Computed values

compound; space group; system; functional; result; experiment
HfPdCuSi2; I-4m2; -; WC; N(E) within ~0.2 eV of EF 0.269 states/eV per atom; -
TaZr2; Cmmm; -; BLYP; N(E) within ~0.2 eV of EF 1.764 states/eV per atom; -
V3NbN4; I4/mmm; -; HSE06 hybrid DFT; N(E) within ~0.2 eV of EF 0.547 states/eV per atom; -
ZrTaSnTe6; P3m1; -; HSE06+D3(BJ); "N(E) within ~0.2 eV of EF 0.368 states/eV per atom; Hill shear modulus 25.87 GPa; VRH-averaged elastic modulus E 64.51 GPa; C11 95.65 GPa; C12 22.72 GPa; C13 21.82 GPa"; -
ordered W0.5Mo0.5; P42/mmc; -; HSE06 hybrid DFT; N(E) within ~0.2 eV of EF 0.374 states/eV per atom; -
LaCo2Al; R-3m; in the unit cell of LaPd2Al; AM05+SOC; "N(E) within ~0.2 eV of EF 1.313 states/eV per atom; max. atomic spin moment ms 0.913 Bohr magnetons; maximum absolute local orbital moment 0.057 Bohr magnetons"; -
ordered Ta3Mo0.5W1.5; Amm2; -; optB88-vdW; N(E) within ~0.2 eV of EF 0.841 states/eV per atom; -
PdCuZnAl; P4mm; -; HISS+SOC; "N(E) within ~0.2 eV of EF 0.216 states/eV per atom; average vF 12.53 10⁵ m/s"; -
Hf2SiC; P63/mmc; in the unit cell of Hf2SiN; DFT-LDA; N(E) within ~0.2 eV of EF 0.278 states/eV per atom; -
BaScSi; P4/nmm; -; HISS; N(E) within ~0.2 eV of EF 0.760 states/eV per atom; -
L10 iron platinum; -; uniaxial strain ∥ [100]: +2%; HSE06 hybrid DFT; "N(E) within ~0.2 eV of EF 0.426 states/eV per atom; spin polarization near the Fermi level -52.45 %; max. atomic spin moment ms 3.514 Bohr magnetons; strain energy 4.114 meV per atom; σ_uniaxial (tensile > 0) 4.769 GPa"; FePt (P4/mmm): ordered moment 2.8 μB (for Fe, by neutron diffraction, on a bulk sample)
molybdenum diarsenide; C2/m; uniaxially strained by +4.5% along [001], zero transverse strain; r2SCAN meta-GGA; "N(E) within ~0.2 eV of EF 0.286 states/eV per atom; strain energy 26.65 meV per atom; σ_uniaxial (tensile > 0) 10.86 GPa"; -
SrMg2Sn2; I4/mmm; -; r2SCAN meta-GGA; "N(E) within ~0.2 eV of EF 0.401 states/eV per atom; Hill shear modulus 5.66 GPa; VRH-averaged elastic modulus E 16.15 GPa; C11 42.87 GPa; C12 36.15 GPa; C13 30.40 GPa"; -
ordered Ta0.5Nb0.5Pt; C2/m; +0.8% (001) biaxial strain; BEEF-vdW; "N(E) within ~0.2 eV of EF 0.888 states/eV per atom; strain energy 2.706 meV per atom; average in-plane stress (σxx + σyy)/2 (tensile > 0) 3.287 GPa"; -
NiGa2Se4; I-4; -; r2SCAN meta-GGA; "N(E) within ~0.2 eV of EF 0.527 states/eV per atom; spin polarization near the Fermi level -92.59 %; max. atomic spin moment ms 1.188 Bohr magnetons"; -
NaTiSe2; I-4m2; -; LDA+SOC; "N(E) within ~0.2 eV of EF 0.751 states/eV per atom; max. atomic spin moment ms 0.605 Bohr magnetons; maximum absolute local orbital moment 0.010 Bohr magnetons"; -
Ti6PdSb2; P-62m; -; LAK; N(E) within ~0.2 eV of EF 0.747 states/eV per atom; -
TaPd2; Immm; -1.5% uniaxial strain along [001]; DFT (PBEsol); "N(E) within ~0.2 eV of EF 0.587 states/eV per atom; average vF 5.336 10⁵ m/s; strain energy 2.937 meV per atom; σ_uniaxial (tensile > 0) -4.248 GPa"; -
CaYIr2Ga; Imm2; +3% shear strain between [001] and [100]; optB88-vdW; N(E) within ~0.2 eV of EF 0.544 states/eV per atom; -
CaAl3Zn; I4mm; -; HSE06 hybrid DFT; N(E) within ~0.2 eV of EF 0.173 states/eV per atom; -
SrZn2InSi; I4mm; -; HSE12s; N(E) within ~0.2 eV of EF 0.188 states/eV per atom; -
Hf3S2Se2Te2; P3m1; -1.5% biaxial strain in the (0001) plane; TM; N(E) within ~0.2 eV of EF 0.228 states/eV per atom; -
Zr4Mo; I4/m; -; r²SCAN+rVV10; N(E) within ~0.2 eV of EF 1.170 states/eV per atom; -
TaRh2Cu; Fm-3m; -; HSE06 hybrid DFT; "N(E) within ~0.2 eV of EF 0.183 states/eV per atom; average vF 5.661 10⁵ m/s"; -
NbAl; Cmmm; -; rSCAN; "N(E) within ~0.2 eV of EF 0.410 states/eV per atom; average vF 5.927 10⁵ m/s"; -
Ba2Zn3Si; P-6m2; -; HISS+SOC; N(E) within ~0.2 eV of EF 0.435 states/eV per atom; -
BaCo2Ge2; I4/mmm; in the unit cell of CaCo2Ge2; HSE06 hybrid DFT; N(E) within ~0.2 eV of EF 0.281 states/eV per atom; -
Y2RuSi; P4/mmm; on the lattice of Y2RuAl; DFT (PBEsol); "N(E) within ~0.2 eV of EF 0.487 states/eV per atom; average vF 5.394 10⁵ m/s; orientationally averaged unscreened plasma frequency 4.749 eV; in-plane Drude plasma frequency 4.400 eV; Drude plasma energy ħω_p along the c axis 5.380 eV; ⟨ρλ⟩ (orientational average) 13.91 10⁻¹⁶ Ω m²"; -
LaCoP; I41md; -; HSE06 hybrid DFT; N(E) within ~0.2 eV of EF 0.501 states/eV per atom; -
PdAuCoSn2; P3m1; -; HSE06 hybrid DFT; "N(E) within ~0.2 eV of EF 0.352 states/eV per atom; Hill shear modulus 34.13 GPa; VRH-averaged elastic modulus E 94.22 GPa; C11 183.1 GPa; C12 119.7 GPa; C13 90.89 GPa"; -
Ta5NbC4; P4/m; -; LDA+SOC; N(E) within ~0.2 eV of EF 0.419 states/eV per atom; -
ScIrCoGa; F-43m; -; vdW-DF3-opt1; "N(E) within ~0.2 eV of EF 0.268 states/eV per atom; average vF 3.184 10⁵ m/s"; -